First-principles data

Within HSE06, Cl substituting for F (next to 2 Co) in Ag2CoAlF7 (Imma) (1 in 28) (remark: doubtful: two programs disagree under PBEsol) is found to have a calculated largest spacing between adjacent energy levels near the Fermi level of 3.325 eV and a calculated highest occupied to lowest unoccupied eigenvalue gap of 3.325 eV.

B substituting for C (site 1 of 2) in Na2Ca2C3O9 (Amm2) (1 in 6) was studied in DD-RSH-CAM (remark: doubtful), where its calculated largest spacing between adjacent energy levels near the Fermi level equals 5.380 eV and its calculated highest occupied to lowest unoccupied eigenvalue gap equals 5.380 eV. In the lab, undoped Na2Ca2C3O9 (Amm2) shows an optical gap of 6.05 eV (powder, UV cutoff edge in diffuse reflectance).

BrCl (bromine chloride) (#63) was studied in r2SCANh, where its calculated largest spacing between adjacent energy levels near the Fermi level equals 2.743 eV and its calculated highest occupied to lowest unoccupied eigenvalue gap equals 2.743 eV.

Within DD-RSH-CAM, a neutral S monovacancy (V_S) (site 2 of 4) in MgPb6S7 (#2) (28-atom supercell) is found to have a calculated largest spacing between adjacent energy levels near the Fermi level of 0.899 eV and a calculated highest occupied to lowest unoccupied eigenvalue gap of 0.899 eV.

Si on the Al site (Si_Al) (site 2 of 3) in Al2S3 (aluminium sulphide) (#148) (sublattice concentration 1/16) was studied in DD-r2SCANH, where its calculated largest spacing between adjacent energy levels near the Fermi level equals 1.864 eV, its calculated highest occupied to lowest unoccupied eigenvalue gap equals 1.029 eV, its total magnetic moment per cell equals 1 Bohr magnetons and its largest atomic spin magnetic moment equals 0.235 Bohr magnetons. Experiment gives undoped Al2S3 (wurtzite) a band gap of 4.1 eV (298 K).

Within r²SCAN, Ca on the Sn site (Ca_Sn) in SnS2 (tin(IV) sulfide) (#141) (sublattice concentration 1/8) is found to have a calculated largest spacing between adjacent energy levels near the Fermi level of 1.266 eV and a calculated highest occupied to lowest unoccupied eigenvalue gap of 0.000 eV. Experiment gives undoped SnS2 (P-3m1) a band gap of 2.14 eV (300 K, optical absorption).

Bi substituting for Al in WAlO4 (C2/m) (1 in 8) was studied in GGA-PBEsol (remark: doubtful), where its calculated largest spacing between adjacent energy levels near the Fermi level equals 0.687 eV.

Cl on the F site (Cl_F) in SrCuF4 (#140) (sublattice concentration 1/16) was studied in vdW-DF-C09, where its calculated largest spacing between adjacent energy levels near the Fermi level equals 3.204 eV and its calculated highest occupied to lowest unoccupied eigenvalue gap equals 0.606 eV.

Within DD-r2SCANH, YScCSe (#160) is found to have a calculated largest spacing between adjacent energy levels near the Fermi level of 0.812 eV and a calculated highest occupied to lowest unoccupied eigenvalue gap of 0.812 eV.

A neutral native S interstitial (S_i) in Cd7ZnS7Te (#160) (48-atom supercell) was studied in GGA-PBEsol (remark: doubtful: the cell, or its vacuum, may be too small for this result), where its calculated largest spacing between adjacent energy levels near the Fermi level equals 0.294 eV and its calculated highest occupied to lowest unoccupied eigenvalue gap equals 0.294 eV.

Within HSE06, a neutral O monovacancy (V_O) (site 2 of 4) in BaThP2O8 (#15) (48-atom supercell) is found to have a calculated largest spacing between adjacent energy levels near the Fermi level of 5.210 eV and a calculated highest occupied to lowest unoccupied eigenvalue gap of 5.210 eV.

Within HSE06+D3(BJ), Hf5S6Se2Te2 (#8) is found to have a calculated largest spacing between adjacent energy levels near the Fermi level of 0.487 eV and a calculated highest occupied to lowest unoccupied eigenvalue gap of 0.487 eV.

Si2SSe3 (Cm) was studied in HSE06+D3(BJ), where its calculated largest spacing between adjacent energy levels near the Fermi level equals 2.739 eV and its calculated highest occupied to lowest unoccupied eigenvalue gap equals 2.739 eV.

Within r2SCAN+D3(BJ)-ATM, As on the Se site (As_Se) (5-fold site) in BaSe3 (barium triselenide) (#63) (sublattice concentration 1/24) is found to have a calculated largest spacing between adjacent energy levels near the Fermi level of 0.370 eV and a calculated highest occupied to lowest unoccupied eigenvalue gap of 0.370 eV. Experimentally, undoped BaSe3 (P-421m) has a band gap of 1.6 eV (powder, optical absorption edge).

HfGeO4 (hafnium germanate) (#15) was studied in LDA, where its calculated largest spacing between adjacent energy levels near the Fermi level equals 4.104 eV and its calculated highest occupied to lowest unoccupied eigenvalue gap equals 4.104 eV.

Within evGW0@r2SCAN, a neutral native Zn interstitial (Zn_i) in Be3ZnS2Se2 (#35) (32-atom supercell) is found to have a calculated largest spacing between adjacent energy levels near the Fermi level of 2.273 eV and a calculated highest occupied to lowest unoccupied eigenvalue gap of 2.273 eV.